Computed values

According to hybrid DFT (HSE06), NbLaCa₂O₆ in I4/m, No. 87 has a formation energy of -3.0 eV/atom. According to DFT (LDA), Au₅Ti in Cmmm, No. 65 has a magnetic moment of 0.0 μB/atom. When NiCN2 (P63/mmc) is measured, the volume is 9.98 Å³/atom (293 K, diffraction). At the MACE-MPA-0 (machine-learned potential) level, nickel cyanamide in R-3m, No. 166 shows a volume of 10 Å³/atom. According to r²SCAN+rVV10, Ga₂Ni₄ZrLa in P-6m2, No. 187 has a theoretical band gap of 0.0 eV. According to DFT-PBEsol, MoRu in Pmmn has a resistivity at 300 K of 23 μΩ cm. At the vdW-DF3-opt1 level, ordered Ba₀.₅Ca₀.₅CuGa in P-3m1, No. 164 shows a density of states within about 0.2 eV of the Fermi level of 0.816 states/eV per atom. According to hybrid DFT (HSE06), MnP-type NiSi in Pnma (-3% uniaxial strain along [001], other dimensions held) has a density of states within about 0.2 eV of the Fermi level of 0.184 states/eV per atom. According to r²SCAN+SOC, GaCuBeSe₃ in Cm, No. 8 (remark: doubtful) has a hole mass (harmonic mean over directions) of 0.396 m_e. According to DFT (r2SCAN), Ti₂TaC₃ in P-6m2, No. 187 has a density of states within about 0.4 eV of the Fermi level of 0.456 states/eV per atom. At the MACE-MPA-0 (machine-learned potential) level, ordered W₀.₅Mo₀.₅Rh₃ in P-6m2, No. 187 shows a volume of 14 Å³/atom. At the DFT-PBEsol level, NiSnTe2 in R-3m shows a density of states within about 0.2 eV of the Fermi level of 0.651 states/eV per atom, a mean Fermi velocity of 6.937 10⁵ m/s, a shear modulus (Hill average) of 29.76 GPa, a Young's modulus (Hill average) of 78.51 GPa, an elastic constant C11 of 114.1 GPa and an elastic constant C12 of 41.58 GPa. At the r²SCANh level, InAuScLi in F-43m, No. 216 shows a theoretical smallest direct gap of 1.461 eV.